Simulation summary

SrGeF6 (R-3) by HSE -> calculated band gap 8.7 eV
CoPdO4 (P2/m) by r²SCAN -> calculated band gap 0.0 eV
HgCdAl4O8 (F-43m) by HSE -> calculated band gap 3.5 eV
Ag2PS3 (P-31m) by HSE -> calculated band gap 2.2 eV
K2Be(SO4)2 (P1) by HSE -> calculated band gap 6.3 eV
KCuThS3 (Cmcm) by HSE -> calculated band gap 3.0 eV [measured: band gap 2.95 eV (optical measurement)]
Li2HgCdO2BrCl (Pmma) by GGA-PBE -> calculated band gap 2.0 eV
RbLu2F7 (Cmmm) by HSE -> calculated band gap 8.7 eV
zinc-blende GaSb (F-43m) by GGA-PBE -> calculated band gap 0.0 eV [measured: band gap 0.7 eV (cubic, 300 K)]
CsSrBr2Cl (Cmcm) by an optimally tuned hybrid with spin-orbit coupling -> calculated band gap 8.0 eV
LaWO4Br (P-1), start: HSE06 by GW (G0W0@HSE06) -> calculated band gap 5.4 eV
SrCeN2 (I41/amd) by HSE -> calculated band gap 1.7 eV
Na7(CO3)2F3 (P-6) by DD-r²SCANH -> calculated band gap 8.9 eV
Rb2NbSCl5 (I4mm) by r²SCANh -> calculated band gap 2.9 eV
Ba5AuSb3 (P63/mcm) by r²SCAN -> calculated band gap 0.2 eV
CsSrCl3 (Im-3) by r²SCAN -> calculated band gap 5.9 eV